Calculated properties

(010) In₂SnBr₂I₂ surface [#12], 10.8 Å slab by HSE06 hybrid DFT → ionization energy 5.4 eV
MnCu3Al4 [P4/mmm], neutral Mn-on-Cu antisite (next to 8 Al and 6 Cu), 32-atom cell by GGA-PBEsol → D(E) averaged from about 0.4 eV below to about 0.4 eV above EF 0.476 states/eV per atom, near-EF spin polarization -39.98 %, total spin magnetic moment of the cell 6.523 Bohr magnetons, maximum local spin moment 1.643 Bohr magnetons
CdZn3Se2Te2 [P3m1], Al substituting for Cd, 1 in 4 by SevenNet-0 (machine-learned potential) → ΔE_sub -0.5 eV
WRh₃Al₂, (101)-oriented slab, approximately 11 Å in thickness, {301}-oriented in the parent tetragonal frame, cobalt in place of the outermost aluminum by GGA-PBEsol → magnetic moment per atom 0.2 μ_B/atom
(112̄0) LaZnSi surface [#187], 10.4 Å slab by r2SCAN meta-GGA → surface formation energy 1.4 J m-2
M'-type LuTaO₄, Hf replacing Lu, 1/4 substitution by r2SCAN meta-GGA → a-axis lattice constant 5.044 Å, b lattice parameter 5.336 Å, cell length c 5.221 Å, mean dopant-site bond length (CN = 8) 2.214 Å, volume change per atom -2.015 %
SrReF6 [Fm-3m], (001) surface, 13.0 Å film by HSE06 hybrid DFT → CBM depth below vacuum 3.1 eV
ScTe [#194], Bi replacing Sc, 1/16 substitution by r2SCAN+SOC → D(E) averaged from about 0.4 eV below to about 0.4 eV above EF 0.677 states/eV per atom
Cs₂UI₆ [#164] by HISS → maximum local spin moment 1.992 Bohr magnetons
Zr₆IrTe₂ [#189] by r2SCAN meta-GGA → V/N 22 A^3/atom
(100) Sc₄Ge₂O surface [#139], 6.2 Å slab by r2SCAN meta-GGA → D(E) averaged from about 0.2 eV below to about 0.2 eV above EF 0.918 states/eV per atom
K₄MnCl₆ [#229], Br replacing Cl, 1/18 substitution by PBEsol+DMFT → largest long-lived d-shell local moment in the paramagnetic state 4.872 Bohr magnetons, max. d-shell μ_inst 4.884 Bohr magnetons
Hf2N [Pnnm], (001) surface, 6.4 Å film by optB88-vdW (remark: doubtful: it includes the strain energy of another functional's geometry) → surface formation energy 2.5 J m-2
KSrBr₃ [#63] by HSE06 hybrid DFT → heat of formation -2.2 eV atom⁻¹
(112̄0) WMoCrC₃ surface [#156], 8.5 Å slab by r2SCAN meta-GGA → work function φ 4.4 eV
Mg₄Ce₂PtCu [#38] by GGA-PBEsol → magnetic moment per atom 0.2 μ_B/atom
NbTe₄ [#15], Co replacing Nb, 1/6 substitution by GGA-PBEsol → a-axis lattice constant 9.184 Å, b lattice parameter 9.172 Å, cell length c 6.825 Å, mean dopant-site bond length (CN = 8) 2.768 Å, volume change per atom 0.361 %
(001) FeSbTe surface [#14], 5.9 Å slab by PBEsol+SOC → magnetic moment per atom 0.4 μ_B/atom
MnB [#141], Ni replacing Mn, 1/16 substitution by HSE06 hybrid DFT (remark: doubtful: it includes the strain energy of another functional's geometry) → ΔE_sub 0.0 eV
TiRuRhZn, (110)-oriented slab, approx. thickness 9 Å, Ag instead of the outermost Rh by r2SCAN meta-GGA → D(E) averaged from about 0.2 eV below to about 0.2 eV above EF 0.580 states/eV per atom
PbO [#62] by rev-vdW-DF2 → V/N 19 A^3/atom; vs expt.: PbO (P4/nmm): volume 19.83 Å³/atom (295 K, diffraction)
Nb2CSSe [P3m1], sheet, 3 layers by r2SCAN+D3(BJ) → cleaving energy 0.6 J m-2
Zr2ZnIn [P4/mmm], (110) surface, 4.3 Å film by r2SCAN+D3(BJ) → surface formation energy 1.7 J m-2
Mg4CuSe5 [Immm] by PET-MAD-S 1.6 (machine-learned potential) → V/N 20 A^3/atom
KCuTe, (112̄0)-oriented slab, thickness ≈ 11 Å, indices referred to the ordered cell by GGA-PBEsol → a-axis lattice constant 5.049 Å, b lattice parameter 7.597 Å, nearest-neighbor distance averaged over all atoms 2.748 Å, thickness t measured between outermost atomic centres 9.129 Å
(112̄0) CaScPt₂Ga₂ surface [#164], 6.6 Å slab by r2SCAN meta-GGA → work function φ 3.6 eV
ordered Mo₃Sb₀.₅As₀.₅ [#200] by DFT-LDA → V/N 15 A^3/atom
(100) SrMg₂InSn surface [#107], 11.7 Å slab by r2SCAN+SOC → D(E) averaged from about 0.2 eV below to about 0.2 eV above EF 0.277 states/eV per atom
Mg₂ZrO₄ [#12] by MACE-MPA-0 (machine-learned potential) → heat of formation -3.1 eV atom⁻¹
AgZn₂MnS₄ [#121], Al replacing Zn, 1/8 substitution by GGA-PBEsol → ΔE_sub -1.2 eV
Ti₆Ga₂P [#189], In replacing Ga, 1/6 substitution by GGA-PBEsol → D(E) averaged from about 0.4 eV below to about 0.4 eV above EF 0.987 states/eV per atom
Na₂SrO₂ [#164], neutral Na vacancy, supercell of 45 atoms by optPBE-vdW → total spin magnetic moment of the cell 0.998 Bohr magnetons, maximum local spin moment 0.090 Bohr magnetons